First-principles data

Compound	Symmetry	Case	Functional	Theoretical band gap E$_{g}$ [eV]	measured
orthorhombic Mg$_{5}$ZnO$_{6}$	Cmmm, #65	under 5 GPa pressure	HSE06@PBE	5.0	-
tetragonal ordered Sn$_{0.125}$Ge$_{0.125}$Si$_{0.75}$	P-42m, #111	-	SCAN	0.3	-
trigonal ordered In$_{0.5}$Ga$_{0.5}$N	P3m1, #156	ε$_{biax}$ = +2.4% in the (0001) plane	GW (G0W0 from PBE)	0.8	In0.5Ga0.5N (alloy, wurtzite, P63mc): band gap 1.75 eV (film, 295 K, optical absorption)
Ca2TiSnO6	Pmm2	-	PBEsol	2.8	-